{"compound": "Ti5Co4Al", "space_group": "P4/mmm", "method": "PET-OMat-S (machine-learned potential)", "elastic stiffness c44 [GPa]": 61.86, "polycrystalline Poisson's ratio ν (Hill average)": 0.340, "isotropic aggregate VP [km/s]": 5.908, "polycrystalline shear wave velocity [km/s]": 2.911, "Debye temperature derived from elastic moduli [K]": 405.1}
{"compound": "BaSrO4", "space_group": "C2/m", "method": "DFT (PBEsol)", "V/N [A^3/atom]": 15.4}
{"compound": "C2HgN2Se2", "space_group": "C2/m", "system": "on the lattice of C2HgN2S2", "method": "r2SCAN+D4", "remark": "doubtful", "CBM effective mass [m₀]": 0.78}
{"compound": "VHfCN", "space_group": "R3m", "system": "+1.5% uniaxial strain along [1-100]", "method": "r2SCAN meta-GGA", "D(E) averaged from about 0.2 eV below to about 0.2 eV above EF [states/eV per atom]": 0.453, "mean magnitude of the group velocity on the Fermi surface [10⁵ m/s]": 3.985, "strain energy per atom [meV per atom]": 3.265, "applied uniaxial stress (σ > 0 for tension) [GPa]": 6.674}
{"compound": "CaFeSb2", "space_group": "P4/nmm", "method": "DFT (PBEsol)", "D(E) averaged from about 0.2 eV below to about 0.2 eV above EF [states/eV per atom]": 0.719, "largest atomic spin magnetic moment [μB]": 1.682, "volumetric magnetocrystalline anisotropy Kmc (positive for easy axis, negative for easy plane) [MJ/m³]": -0.510, "orbital magnetic moment μL of the most magnetic species [μB]": 0.096}
{"compound": "Sc6CoNi", "space_group": "Cmmm", "method": "BEEF-vdW", "D(E) averaged from about 0.4 eV below to about 0.4 eV above EF [states/eV per atom]": 1.383, "spin polarization near EF [%]": -1.47, "largest atomic spin magnetic moment [μB]": 0.378}
{"compound": "Sn3Ge3Se2Te4", "space_group": "Cm", "method": "HSE06 hybrid DFT", "theoretical energy gap [eV]": 0.53}
{"compound": "InGa2Al2P5", "space_group": "C2221", "method": "SevenNet-l3i5 (machine-learned potential)", "V/N [A^3/atom]": 21.9}
{"compound": "Co5Si6", "space_group": "Immm", "method": "HSE06 hybrid DFT", "magnetization M [μB per atom]": 0.31}
{"compound": "Sc4PtCu2Ga", "space_group": "R-3m", "method": "DFT (PBEsol)", "lowest zone-center optical phonon frequency (negative if imaginary) [cm⁻¹]": 63.05}
{"compound": "HfZr3Si8", "space_group": "Cm", "system": "Cm order", "method": "HSE12", "D(E) averaged from about 0.4 eV below to about 0.4 eV above EF [states/eV per atom]": 0.208}
{"compound": "MgCd3SSe3", "space_group": "P3m1", "system": "-4.5% biaxial strain in the (0001) plane, other dimensions held", "method": "r2SCAN+rVV10", "directionally averaged hole effective mass (harmonic mean) [m₀]": 0.372, "strain energy per atom [meV per atom]": 47.93, "mean in-plane normal stress in the tension-positive convention [GPa]": -6.646}
{"compound": "CdZn3Se3Te", "space_group": "R3m", "method": "SOGGA", "remark": "doubtful: it includes the strain energy of another functional's geometry", "E_form [eV/atom]": -0.50}
{"compound": "Sr4Ga6O12S", "space_group": "I-43m", "method": "r2SCAN meta-GGA", "V/N [A^3/atom]": 18.7}
{"compound": "In3Al2As3Sb2", "space_group": "Imm2", "method": "r2SCAN meta-GGA", "50th-percentile optical transition energy [eV]": 3.902}
{"compound": "CuBS2", "space_group": "P21", "method": "DFT (PBEsol)", "directionally averaged hole effective mass (harmonic mean) [m₀]": 1.396, "Voigt–Reuss–Hill shear modulus [GPa]": 39.91, "E_Hill [GPa]": 101.2, "polycrystalline Poisson's ratio ν (Hill average)": 0.268, "isotropic aggregate VP [km/s]": 5.764}
{"compound": "CoNiAl3", "space_group": "Imm2", "method": "DFT (PBEsol)", "V/N [A^3/atom]": 12.9}
{"compound": "NaLuTe2", "space_group": "P63/mmc", "method": "DFT-LDA", "V/N [A^3/atom]": 29.1}
{"compound": "CH3GeNO", "space_group": "Pnma", "system": "at 2 GPa", "experiment": "CH3GeNO (Pnma): a = 8.01, b = 6.67, c = 6.97 Å (single crystal, 178 K, single-crystal X-ray diffraction, on the paper's own axes)", "method": "HSE06+D3", "lattice parameter along the a axis [Å]": 7.657, "unit-cell parameter b [Å]": 6.226, "length of lattice vector c [Å]": 6.678, "crystallographic density Dx [g/cc]": 2.455, "mean NN distance [Å]": 1.370, "d_min(Ge–first shell) [Å]": 1.507}
{"compound": "In2GaAlN4", "space_group": "Amm2", "system": "-0.5% uniaxial strain along [100]", "method": "HSE06 hybrid DFT", "theoretical minimum direct band gap [eV]": 1.870, "50th-percentile optical transition energy [eV]": 8.093, "strain energy per atom [meV per atom]": 0.257, "applied uniaxial stress (σ > 0 for tension) [GPa]": -1.131}
{"compound": "MgMn2SSe2", "space_group": "Imm2", "method": "r2SCAN meta-GGA", "remark": "not the ground state", "CBM effective mass [m₀]": 1.85}
{"compound": "Au6InAl", "space_group": "P4/mmm", "method": "r2SCAN meta-GGA", "remark": "without LO-TO splitting", "highest Γ-point phonon frequency [cm⁻¹]": 186}
{"compound": "SrSbAsO6", "space_group": "P312", "method": "SCAN", "remark": "doubtful", "directionally averaged hole effective mass (harmonic mean) [m₀]": 4.438}
{"compound": "CaCu4In2Sn", "space_group": "R-3m", "method": "PET-OMat-S (machine-learned potential)", "remark": "without LO-TO splitting", "highest Γ-point phonon frequency [cm⁻¹]": 206}
{"compound": "Pb5S2I6", "space_group": "C2/m", "method": "rev-vdW-DF2", "CBM effective mass [m₀]": 0.45}
{"compound": "Sn2GeC", "space_group": "I-42d", "method": "SevenNet-0 (machine-learned potential)", "remark": "without LO-TO splitting", "highest Γ-point phonon frequency [cm⁻¹]": 505}
{"compound": "YGe2", "space_group": "I4/mmm", "method": "HSE06 hybrid DFT", "D(E) averaged from about 0.2 eV below to about 0.2 eV above EF [states/eV per atom]": 0.429, "mean magnitude of the group velocity on the Fermi surface [10⁵ m/s]": 7.531}
{"compound": "Fe3CoPt4Ni4", "space_group": "Pmm2", "method": "DFT (PBEsol)", "lattice parameter along the a axis [Å]": 3.685, "unit-cell parameter b [Å]": 3.696, "length of lattice vector c [Å]": 10.90, "crystallographic density Dx [g/cc]": 13.89, "mean NN distance [Å]": 2.568, "d_min(Pt–first shell) [Å]": 2.553}
{"compound": "rock-salt InP", "space_group": "Fm-3m", "system": "-1% biaxial strain in the (001) plane", "method": "DFT-LDA", "D(E) averaged from about 0.2 eV below to about 0.2 eV above EF [states/eV per atom]": 0.542, "mean magnitude of the group velocity on the Fermi surface [10⁵ m/s]": 7.520}
{"compound": "LiCd2GaSe3S", "space_group": "Cc", "method": "B1WC", "theoretical energy gap [eV]": 1.45}
{"compound": "FeCoPtNi", "space_group": "Pmmm", "system": "-1% biaxial strain in the (001) plane", "method": "PET-OMat-S (machine-learned potential)", "V/N [A^3/atom]": 12.3}
{"compound": "Pb5SSe4", "space_group": "C2/m", "system": "-1% biaxial strain in the (001) plane", "method": "HSE06 hybrid DFT", "theoretical minimum direct band gap [eV]": 0.757, "strain energy per atom [meV per atom]": 1.861, "mean in-plane normal stress in the tension-positive convention [GPa]": -1.041}